ZrW2 (space group Fd-3m), -2.4% biaxial strain in the (001) plane by DFT-PBE → lowest optical phonon frequency at Γ (imaginary shown as negative) 133.2 cm⁻¹
ordered PbS0.5Se0.5 (space group P4/nmm, tetragonal) by LAK → calculated smallest direct gap 0.968 eV; vs measured: PbS0.5Se0.5 (alloy, Fm-3m): band gap 0.33 eV (300 K)
ordered HgS0.8Se0.2 (space group I-4m2, tetragonal) by hybrid DFT (HSE06) → calculated energy gap 0.3 eV
InGa3Se3S (space group P3m1, trigonal), +2.4% (0001) biaxial strain, out-of-plane dimension fixed by DFT (LDA) → calculated smallest direct gap 0.152 eV
ordered Ge0.5Si0.5O2 (space group Cmmm, orthorhombic), +1% (001) biaxial strain by DFT-PBE → calculated smallest direct gap 2.970 eV
delafossite AgTaN2, +1% (11-20) biaxial strain, out-of-plane dimension fixed by DFT-PBEsol → harmonic mean of the directional hole effective masses 0.330 m0
lonsdaleite (C), +0.8% (0001) biaxial strain by non-SCC DFTB (tight binding) → average volume per atom 6 A^3/atom; vs measured: unstrained C (P63/mmc): volume 5.66 Å³/atom (diffraction)
Ba2HfZrO6 (space group Fm-3m) by hybrid DFT (HSE06) → calculated energy gap 4.9 eV
zinc-blende HgO by PBE+D3(BJ) (remark: doubtful) → density ρ 9.842 g/cm³; vs measured: HgO (montroydite, orthorhombic, Pnma): density 11.14 g/cm³
β-Fe2PO5 (space group I4_1/amd, tetragonal), +2% (001) biaxial strain, out-of-plane dimension fixed by DFT-PBEsol → mean nearest-neighbour distance 1.744 angstrom, minimum first-shell coordination distance d_min of P 1.551 angstrom, d_max from P to its first coordination shell 1.552 angstrom
TaIrCo2 (space group P4/mmm, tetragonal) by DFT-PBEsol → θ_D from the mean sound velocity 456.9 K
W4Mo3 (space group Fmm2, orthorhombic) by DFT-PBEsol → average volume per atom 16 A^3/atom
SrCaZrRuO6 (space group Pmmm) by DFT (r2SCAN) (remark: doubtful) → DOS within ~0.2 eV of E_F 0.168 states/eV per atom, spin polarization P close to the Fermi level -99.97 %, largest local magnetic moment (spin contribution) 1.452 μB
CaMn2As2O8 (space group R-3, rhombohedral) by PBE+U → calculated E_g sampled on the k-grid (possibly larger than the full-zone gap, set to 0 when less than 0.1 eV) 2.48 eV
anti-NiAs-type NbN by DFT (r2SCAN) → density ρ 8.332 g/cm³, mean nearest-neighbour distance 2.210 angstrom, unit-cell edge length a 2.970 angstrom, lattice parameter c 5.579 angstrom, Nb-site bond length averaged over the 6 nearest neighbours 2.210 angstrom; vs measured: a = 2.968, c = 5.535 Å (δ', anti-NiAs type, nominal formula, NbNx); NbN (phase not stated): density 8.4 g/cm³ (298 K)
LiSb2GaSe5 (space group P3m1, trigonal) by optB88-vdW → E_form -0.5 eV per atom
GeCO4 (space group Cc) by DFT-PBE → unit-cell edge length a 10.22 angstrom, length of lattice vector b 7.659 angstrom, lattice parameter c 4.192 angstrom, density ρ 3.257 g/cm³, mean nearest-neighbour distance 1.520 angstrom, lattice angle β of the conventional cell 112.5 degrees
SnSi3C2Ge2 (space group R3m) by r²SCAN+rVV10 → DOS within ~0.2 eV of E_F 0.218 states/eV per atom
Al2AsSb (space group R3m), +0.8% biaxial strain in the (10-10) plane by SevenNet-0 (machine-learned potential) → E_strain 0.933 meV/atom, avg. in-plane stress (+ = tension) 0.702 GPa
Rb4ZrSe4 (space group P-43m, cubic) by DFT (r2SCAN) → calculated smallest direct gap 3.173 eV
RbThCuS3 (space group Cmcm, orthorhombic) by hybrid DFT (HSE06) → calculated smallest direct gap 3.039 eV
ordered PtGe0.25Si0.75 (space group Pm, monoclinic), +1% (001) biaxial strain, out-of-plane dimension fixed by PET-OMAD-S (machine-learned potential) → E_strain 3.659 meV/atom, avg. in-plane stress (+ = tension) 3.755 GPa
CsBiMo2O8 (space group P-3m1, trigonal) by DFT (r2SCAN) → average volume per atom 22 A^3/atom
moschelite (HgI) by rev-vdW-DF2 → average volume per atom 36 A^3/atom; vs measured: volume 35.39 Å³/atom (diffraction)